Simulation summary

compound  space group  system  theory  remark  result  experiment
Pd2GaSb  Pmn21  -  DFT (LDA)  -  theoretical E_gap 0.0 eV  -
MgZn4O5  I-4m2  -  rigid-ion Morse (force field)  -  bulk modulus K 145 GPa  -
Li₂AgHF₂  P3̄m1  -  DFT-PBE  doubtful: the gap is so narrow that the bands may be crossed or inverted  theoretical lowest direct bandgap 2.334 eV  -
Sb₃V₃N₈  Pm  -  DFT-PBE  -  average volume per atom 17 Å³ per atom  -
Ge₃C  P3m1  -  GFN1-xTB (tight binding)  -  average volume per atom 19 Å³ per atom  -
gallium selenide  P6̄m2  -  DFT (LDA)  -  formation enthalpy -0.6 eV/atom  formation enthalpy = -159 kJ/mol (298 K)
ordered ZnS₀.₈Se₀.₂  R3m  +2% uniaxial strain parallel to [0001]  PBE+D3  -  theoretical lowest direct bandgap 1.800 eV  -
YSc₂GaN₄  I4/mmm  -  r2SCAN+SOC  -  directionally averaged hole effective mass (harmonic mean) 0.472 m_e  -